First-principles data

At the PET-OMat-S+D3(BJ) (machine-learned potential) level, CsRbMnH6 (F-43m) (constrained to the CsKMnH6 lattice) (remark: without LO-TO splitting) shows a top optical phonon of 1691 cm⁻¹.
At the DFT (r2SCAN) level, Sc3AlN4 (I4/mmm) ((001) plane strained biaxially by -0.5%) (remark: without LO-TO splitting) shows a top optical phonon of 604 cm⁻¹.
According to MACE-MPA-0 (machine-learned potential), La2Ti2O5Se (P4/mmm) (remark: without LO-TO splitting) has a top optical phonon of 602 cm⁻¹.
At the MACE-MPA-0 (machine-learned potential) level, TiMo2N3 (P-6m2) (remark: without LO-TO splitting) shows a top optical phonon of 607 cm⁻¹.
According to PET-OMAD-S (machine-learned potential), HgGeNAs (P3m1) (on the lattice of HgSiNAs) (remark: without LO-TO splitting) has a top optical phonon of 700 cm⁻¹.
According to optB88-vdW, MgCu2-type SrAl2 (remark: without LO-TO splitting) has a top optical phonon of 273 cm⁻¹.
At the SevenNet-l3i5 (machine-learned potential) level, WSnS2Te2 (Imm2) (remark: doubtful: it relaxed to a cell whose proportions differ from the given one's by over 8%; without LO-TO splitting) shows a top optical phonon of 380 cm⁻¹.
According to DFT (PBE), SrZrN2 (R-3m) (remark: without LO-TO splitting) has a top optical phonon of 573 cm⁻¹.
According to SevenNet-0 (machine-learned potential), BaSr2Hf3O9 (P4/mmm) (remark: without LO-TO splitting) has a top optical phonon of 783 cm⁻¹.
According to DFT (PBE), WC-type vanadium(III) nitride (remark: without LO-TO splitting) has a top optical phonon of 584 cm⁻¹.
According to PET-MAD-S 1.6 (machine-learned potential), HfTiGe2 (P2_1/m) (remark: without LO-TO splitting) has a top optical phonon of 260 cm⁻¹.
At the MACE-MPA-0 (machine-learned potential) level, wurtzite InSb (P63mc) (remark: without LO-TO splitting) shows a top optical phonon of 173 cm⁻¹. In experiments on InSb (F-43m), the highest zone-centre phonon is 184.8 cm⁻¹.
According to DFT (PBE), ScNbH2 (Pmmm) (+2.4% axial strain in the [100] direction) (remark: without LO-TO splitting) has a top optical phonon of 1386 cm⁻¹.
At the SevenNet-l3i5 (machine-learned potential) level, hexagonal close-packed elemental lithium ((11-20) plane strained biaxially by +2.4%) (remark: without LO-TO splitting) shows a top optical phonon of 248 cm⁻¹.
According to PET-OMAD-S (machine-learned potential), Ti4InAl3 (Cmmm) (remark: without LO-TO splitting) has a top optical phonon of 310 cm⁻¹.
According to MACE-MPA-0 (machine-learned potential), ScZnAlO4 (R3m) ((0001) plane strained biaxially by -1%) (remark: without LO-TO splitting) has a top optical phonon of 661 cm⁻¹.
According to SevenNet-0 (machine-learned potential), TiSiC2 (P3m1) (remark: without LO-TO splitting) has a top optical phonon of 807 cm⁻¹.
According to SevenNet-l3i5+D3(BJ) (machine-learned potential), MoSSe (P-6m2) (-1% axial strain in the [0001] direction) (remark: without LO-TO splitting) has a top optical phonon of 459 cm⁻¹. In the lab, MoSSe (P3m1) shows a highest zone-centre phonon of 442 cm⁻¹ (film, 1 layer, 10 K, Raman).
According to MACE-MPA-0 (machine-learned potential), CdIn2GeO6 (P-6m2) (remark: without LO-TO splitting) has a top optical phonon of 724 cm⁻¹.
At the DFT (PBEsol) level, Cd4Se3Te (P3m1) (-3% axial strain in the [0001] direction) (remark: without LO-TO splitting) shows a top optical phonon of 195 cm⁻¹.
At the DFT (PBEsol) level, GaN (gallium mononitride) (remark: without LO-TO splitting) shows a top optical phonon of 677 cm⁻¹. Experiment gives it a highest zone-centre phonon of 692 cm⁻¹ (300 K, inelastic x-ray scattering).
According to PET-OMAD-S (machine-learned potential), Pb2HgS2Te (P3m1) (remark: without LO-TO splitting) has a top optical phonon of 211 cm⁻¹.
According to DFT-LDA, marcasite-type FeSe2 (Pnnm) (+1.5% uniaxial strain along [001]) (remark: doubtful; without LO-TO splitting) has a top optical phonon of 327 cm⁻¹.
At the RPBE level, MoAg (Pm-3m) (remark: without LO-TO splitting) shows a top optical phonon of 165 cm⁻¹.